Calculated properties

At the DFT (PBE) level, the (111) surface of antifluorite K2Se (space group Fm-3m) (4.3 Å film) shows an E$_{vac}$ − E$_{CBM}$ of 1.31 eV.
According to rev-vdW-DF2, a 2D form of orthorhombic ordered InBr$_{0.5}$I$_{0.5}$ (space group Amm2, orthorhombic) (1 ML) has a calculated band gap of 1.95 eV.
According to DFT (PBEsol), the (010) surface of SiSn (space group Cm) (8.4 Å film, hydrogen-capped) has a film thickness t between the outermost non-hydrogen atom centers of 6.521 Å and a minimum interatomic distance excluding H atoms of 2.337 Å.
In experiments on undoped CrO3 (Ama2), the optical gap is 2.0 eV (crystalline). At the DFT-LDA level, the neutral point defect v$_{\mathrm{O}}$ (site 3 of 3) in orthorhombic chromium oxide (CrO$_3$) (space group Ama2, orthorhombic) (32-atom simulation cell) shows a calculated max. energy gap near E$_F$ of 1.068 eV and a calculated energy gap between occupied and unoccupied states of 0.018 eV.
At the DFT-LDA level, the neutral point defect W$_{\mathrm{Ta}}$ in tetragonal tantalum niobium tungsten carbide (TaNbWC$_3$) (space group I4mm, tetragonal) (30-atom simulation cell) shows a mean outward displacement of first-shell atoms from the defect site of -0.012 Å and a greatest distance moved by any host atom of 0.048 Å.
According to DFT (PBE), the (11$\bar{2}$0) facet of trigonal PdPtSbSn (space group P3m1, trigonal) (film thickness 4.1 Å) has an E$_{vac}$ − E$_F$ of 4.48 eV.
At the SevenNet-l3i5+D3(BJ) (machine-learned potential) level, rhombohedral indium gallium sulfide (InGaS$_3$) (space group R3c, rhombohedral) shows a VRH shear modulus G of 12.89 GPa, an aggregate Young's modulus Y (VRH) of 36.43 GPa, an elastic stiffness constant C$_{11}$ of 116.8 GPa, an elastic stiffness constant C$_{12}$ of 84.68 GPa, an elastic stiffness constant C$_{13}$ of 36.63 GPa and an elastic stiffness constant C$_{33}$ of 97.35 GPa.
At the DFT (PBE) level, a neutral H interstitial in Ta4Co2N (space group Fd-3m) (28-atom cell) shows a greatest distance moved by any host atom of 0.085 Å.
At the DFT (PBEsol) level, orthorhombic lithium silver gold fluoride (Li$_3$AgAuF$_5$) (space group Imm2, orthorhombic) (remark: doubtful: the cell and its end members may not have kept one structure) shows an enthalpy of mixing ΔH$_{mix}$ from the Immm end members Li$_3$Ag$_2$F$_5$ and Li$_3$Au$_2$F$_5$ of 28.35 meV atom⁻¹.
As measured, TiO2 (P42/mnm) has a volume of 10.40 Å³/atom (diffraction). According to PET-MAD-S 1.6 (machine-learned potential), orthorhombic titanium oxide (TiO$_2$) (space group Pnma, orthorhombic) has an atomic volume of 15.9 Å3/atom.
At the DFT (PBE) level, the point defect Pd$_{\mathrm{Ru}}$ in tetragonal intermetallic TaRuCo$_2$ (space group P4/mmm, tetragonal) (Pd doping level: 25%) shows a length of lattice vector a of 3.755 Å, a c of 3.700 Å, an average distance from the dopant site to its 12 nearest neighbors of 2.662 Å and a relative change in volume per atom of 0.462 %.
At the DFT (PBE) level, the (1 1 0) facet of orthorhombic platinum nickel sulfide (Pt$_3$NiS$_4$) (space group Pmmm, orthorhombic) (film thickness 6.0 Å) shows a surface energy per unit area of 0.53 J m⁻².